DFT results

DFT-PBEsol predicts that Ru₃Co [Pmm2, orthorhombic] has an a-axis lattice constant of 2.658 Å, a b of 4.149 Å, a c-axis length of 4.559 Å, a calculated density of 11.96 g/cm3 and a mean nearest-neighbour distance of 2.564 Å.
DFT-PBE predicts that AuCuSn2 [P-3m1] (-1.5% uniaxial strain along [1-100]) has an a-axis lattice constant of 4.267 Å, a c-axis length of 5.353 Å, a calculated density of 9.668 g/cm3, a mean nearest-neighbour distance of 2.716 Å, a minimum distance from Sn to its nearest neighbors of 2.755 Å and a maximum first-shell bond length around tin of 2.878 Å. In the lab, unstrained AuCuSn2 (P-3m1) shows a = 4.26, c = 5.269 Å (single crystal, X-ray diffraction).
DFT-r2SCAN gives ordered Zn₀.₅Hg₀.₅S₀.₅Se₀.₅ [P3m1, trigonal] (P = 1 GPa) an a-axis lattice constant of 4.063 Å, a c-axis length of 6.710 Å, a calculated density of 6.526 g/cm3, a mean nearest-neighbour distance of 2.410 Å, a minimum distance from Hg to its nearest neighbors of 2.548 Å and a maximum first-shell bond length around mercury of 2.627 Å.
DFT-r2SCAN predicts that ordered PbGe₂.₅Si₂.₅ [P3m1, trigonal] (+0.8% (0001) biaxial strain) has an a-axis lattice constant of 4.120 Å, a c-axis length of 20.04 Å, a calculated density of 5.175 g/cm3, a mean nearest-neighbour distance of 2.435 Å, a minimum distance from Si to its nearest neighbors of 2.393 Å and a maximum first-shell bond length around silicon of 2.591 Å.
PBE+D3(BJ) gives HfSeS [P-3m1, trigonal] an a-axis lattice constant of 3.654 Å, a c-axis length of 11.85 Å, a calculated density of 7.019 g/cm3 and a mean nearest-neighbour distance of 2.601 Å. Experiment gives it a = 3.694 Å (CdI2 type).
PBE+U predicts that GdWC₂ [Pnma, orthorhombic] has an a-axis lattice constant of 5.774 Å, a b of 3.428 Å and a c-axis length of 10.85 Å.
DFT-PBE predicts that Ni₃Al₄ [C2/m, monoclinic] (uniaxially strained by +0.5% along [001]) has an a-axis lattice constant of 11.36 Å, a b of 3.880 Å, a c-axis length of 4.824 Å, a calculated density of 4.659 g/cm3, a mean nearest-neighbour distance of 2.419 Å and a minimum distance from Ni to its nearest neighbors of 2.400 Å.
DFT-PBE predicts that In₆PAs₃Sb₂ [P3m1, trigonal] (-2.4% (0001) biaxial strain) has an a-axis lattice constant of 3.967 Å, a c-axis length of 21.63 Å, a calculated density of 6.695 g/cm3, a mean nearest-neighbour distance of 2.842 Å and a lattice strain perpendicular to the (0001) planes of 2.716 %.
rVV10 gives h-boron nitride (uniaxially strained by +0.75% along [1-100]) an a-axis lattice constant of 2.532 Å, a c-axis length of 6.659 Å, a calculated density of 2.239 g/cm3, a mean nearest-neighbour distance of 1.457 Å, a minimum distance from B to its nearest neighbors of 1.457 Å and a maximum first-shell bond length around boron of 1.463 Å. As measured, unstrained BN (P63/mmc) has a = 2.504, c = 6.66 Å. As measured, unstrained BN (hexagonal, P63/mmc) has a density of 2.25 g/cm³ (theoretical).
PBE+U predicts that GdHfF7 [P21] has an a-axis lattice constant of 6.141 Å, a b of 5.879 Å, a c-axis length of 8.379 Å and a lattice angle β of the conventional cell of 103.1 deg.
PBE+D3(BJ) predicts that NbReS₂Te₂ [P-6m2, hexagonal] (P = 2 GPa) has an a-axis lattice constant of 3.341 Å, a c-axis length of 12.57 Å, a calculated density of 8.174 g/cm3, a mean nearest-neighbour distance of 2.588 Å, a minimum distance from Re to its nearest neighbors of 2.404 Å and a maximum first-shell bond length around rhenium of 2.404 Å.
DFT-PBE predicts that InGa2AlO6 [Cm] (+2% biaxial strain in the (010) plane) has an a-axis lattice constant of 12.99 Å, a b of 3.105 Å, a c-axis length of 6.081 Å, a calculated density of 5.235 g/cm3, a mean nearest-neighbour distance of 1.886 Å and a minimum distance from Al to its nearest neighbors of 1.786 Å.